PBEsol predicts that orthorhombic WAlO$_{4}$ (tungsten aluminum oxide) (Cmmm) ((010) plane strained biaxially by +3.6%) has a lowest Γ-point phonon frequency excluding acoustic modes (imaginary reported as negative) of 47.78 cm⁻¹. MACE-MPA-0 (machine-learned potential) gives CuAl2-type FeZr$_{2}$ a volume of 19 A^3/atom. As measured, FeZr2 (I4/mcm) has a volume of 19.01 Å³/atom (diffraction). r²SCAN+rVV10 predicts that rhombohedral GeSc$_{2}$S$_{4}$ (R3m) has a lowest Γ-point phonon frequency excluding acoustic modes (imaginary reported as negative) of 34.53 cm⁻¹. PBEsol predicts that tetragonal SrMgZnN$_{2}$ (strontium magnesium zinc nitride) (I4mm) has a lowest Γ-point phonon frequency excluding acoustic modes (imaginary reported as negative) of -179.5 cm⁻¹. CHGNet 0.3.0 (machine-learned potential) gives cubic intermetallic Mn$_{2}$CoIn (F$\bar{4}$3m) ((111) plane strained biaxially by -0.5%) (remark: not the ground state) a lowest Γ-point phonon frequency excluding acoustic modes (imaginary reported as negative) of 123.7 cm⁻¹. r2SCAN predicts that tetragonal intermetallic ZnZr (P4/nmm) has a mean density of states in a window of roughly ±0.2 eV centred on E$_{F}$ of 0.646 states/eV per atom, a mean magnitude of the group velocity on the Fermi surface of 3.959 10⁵ m/s, a Drude ħω_p (rms average over x, y and z) of 4.532 eV, a ħω_p,ab of 5.084 eV, a direction-averaged ρλ of 12.26 10⁻¹⁶ Ω m² and an in-plane ρ$_{0}$ × λ (⊥ c) of 9.438 10⁻¹⁶ Ω m². LDA gives hexagonal Ti$_{6}$Al$_{2}$C (titanium aluminum carbide) (P$\bar{6}$2m) a volume of 14 A^3/atom. PBEsol gives triclinic Ga$_{6}$N$_{2}$P$_{2}$SbAs (P1) (constrained to the Al$_{6}$N$_{2}$P$_{2}$SbAs lattice) (remark: without LO-TO splitting) an ω$_{max}$(Γ) of 596 cm⁻¹. SCAN+rVV10 predicts that LiAlSe2 (lithium aluminum selenide) (P-3m1) has a volume of 18 A^3/atom. PBEsol gives hexagonal intermetallic La$_{2}$Ag$_{6}$AlGa$_{3}$ (P$\bar{6}$m2) (constrained to the Sr$_{2}$Ag$_{6}$AlGa$_{3}$ lattice) a ⟨d$_{NN}$⟩ of 2.791 Å and an avg. NN distance at the La site (18 neighbors) of 3.481 Å. MACE-MPA-0 (machine-learned potential) predicts that K2ZrO3 (Cmmm) has a volume of 17 A^3/atom. Measurements on K2ZrO3 (Pnma) find a volume of 18.20 Å³/atom (diffraction). PBEsol gives orthorhombic BaSeBr (Immm) (constrained to the BaSBr lattice) a calculated lowest direct band-gap energy E$_{dir}$ of 1.662 eV. HSE06 gives monoclinic SnSi$_{2}$Ge$_{2}$ (Cm) a calculated lowest direct band-gap energy E$_{dir}$ of 1.064 eV. r²SCAN+D3(BJ)-ATM predicts that SiGe5Sb8 (Cc) has a volume of 31 A^3/atom. PBEsol predicts that V3Ir5 (Amm2) has a Debye temperature Θ$_{D}$ from the average sound velocity of 444.9 K. GFN1-xTB (tight binding) gives hexagonal SnPtMo$_{2}$S$_{8}$ (tin platinum molybdenum sulfide) (P$\bar{6}$m2) (remark: doubtful: it relaxed to a cell whose proportions differ from the given one's by over 8%) a lowest Γ-point phonon frequency excluding acoustic modes (imaginary reported as negative) of -138.4 cm⁻¹. LDA predicts that NiAs-type ScTe (+1.5% axial strain in the [11$\bar{2}$0] direction) has a lowest Γ-point phonon frequency excluding acoustic modes (imaginary reported as negative) of 124.3 cm⁻¹. MS2 gives hexagonal intermetallic TaRuCo (P6$_{3}$/mmc) (-1.5% axial strain in the [0001] direction) a mean density of states in a window of roughly ±0.2 eV centred on E$_{F}$ of 0.593 states/eV per atom. HSE06 predicts that trigonal intermetallic CoNiCuAl$_{2}$ (P3m1) (applied [0001]–[1$\bar{1}$00] shear of +4.5%) has a mean density of states in a window of roughly ±0.2 eV centred on E$_{F}$ of 0.372 states/eV per atom, a strain-induced change in total energy of 4.039 meV atom⁻¹ and a shear component of the stress tensor of 2.197 GPa. r2SCAN gives LaY3Rh4 (Cm) a formation energy from the elements of -0.8 eV/atom. rVV10 predicts that CrAu3 (Pm-3m) has a K$_{0}$ of 124 GPa. r2SCAN predicts that orthorhombic RuPtO$_{4}$ (ruthenium platinum oxide) (Cmmm) (under biaxial strain of +2.4% in the (001) plane, other dimensions fixed) (remark: without LO-TO splitting) has an ω$_{max}$(Γ) of 661 cm⁻¹. LDA gives trigonal HgO (mercury oxide) (P3$_{2}$21) (remark: doubtful: it includes the strain energy of another functional's geometry) a formation energy from the elements of -0.5 eV/atom. Experimentally, it has a formation enthalpy of -0.469 eV/atom (yellow, hexagonal). WC gives cubic LiCdCl$_{3}$ (lithium cadmium chloride) (Pm$\bar{3}$m) a volume of 27 A^3/atom. optB88-vdW predicts that tetragonal intermetallic Cd$_{2}$PtAg (P4/mmm) (constrained to the Mg$_{2}$PtAg lattice) (remark: doubtful) has a mean magnitude of the group velocity on the Fermi surface of 7.886 10⁵ m/s. r2SCAN gives cubic intermetallic MgYNiCu (F$\bar{4}$3m) a volume of 17 A^3/atom. PBEsol+SOC gives trigonal CrW$_{2}$Si$_{2}$C$_{5}$ (P3m1) (constrained to the W$_{2}$HfSi$_{2}$C$_{5}$ lattice) a calculated energy gap of 0.0 eV. HSE06 predicts that monoclinic Pt$_{2}$Si$_{2}$S$_{3}$O$_{3}$ (Cm) has a calculated energy gap of 2.5 eV. PET-MAD-S 1.6 (machine-learned potential) gives hexagonal HfTiCAs (P6$_{3}$mc) a lowest Γ-point phonon frequency excluding acoustic modes (imaginary reported as negative) of 87.03 cm⁻¹. LAK predicts that tetragonal intermetallic Nb$_{2}$TiAu$_{2}$ (I4/mmm) has a mean density of states in a window of roughly ±0.2 eV centred on E$_{F}$ of 0.930 states/eV per atom. PBEsol predicts that rhombohedral Al$_{4}$InN$_{4}$Sb (R3m) has a volume of 14 A^3/atom. HISS gives tetragonal intermetallic BaCdIn$_{3}$ (I$\bar{4}$m2) (+2% axial strain in the [100] direction) a volume of 30 A^3/atom.